Calculated properties

1. orthorhombic BaO6PbZr2 in Pmm2, no. 25, under biaxial strain of +3% in the (100) plane: PBEsol cell volume per atom 15.1 Å3/atom
2. Sb2Te3, ultrathin sheet, ε_biax = -2% in plane: PBE mean distance to the closest neighbouring atom 3.033 angstrom, thickness t measured between outermost atomic centres 7.555 angstrom, shortest Sb nearest-neighbour distance 2.997 angstrom, first-shell Sb bond distance (max.) 3.177 angstrom
3. H3Cu2O3Cl in R-3m: SevenNet-l3i5 (machine-learned potential) cell volume per atom 10.8 Å3/atom; vs measured: volume = 10.50 Å³/atom (diffraction)
4. hexagonal AuNaTe in P63/mmc, no. 194, +1% uniaxial strain parallel to [0001]: r²SCAN energy relative to the unstrained structure 0.155 meV atom⁻¹, longitudinal stress in uniaxial tension (+) or compression (−) 0.265 GPa
5. orthorhombic Al2As5GaIn2 in Imm2, no. 44: LDA hole effective mass m_h* harmonically averaged over directions 0.100 mₑ
6. hexagonal ordered Si0.5Ge0.5 in P63/mmc, no. 194: revPBE cell volume per atom 18.7 Å3/atom
7. hexagonal GePd3Pt3Si2 in P-6, no. 174: MACE-MPA-0 (machine-learned potential) (remark: without LO-TO splitting) highest phonon wavenumber at q = 0 (without LO–TO splitting) 335 1/cm
8. orthorhombic FeMnNi2 in Imm2, no. 44, (100) in-plane biaxial strain of +1%, no out-of-plane cell relaxation: PBEsol mean distance to the closest neighbouring atom 2.466 angstrom, shortest Mn nearest-neighbour distance 2.453 angstrom, first-shell Mn bond distance (max.) 2.523 angstrom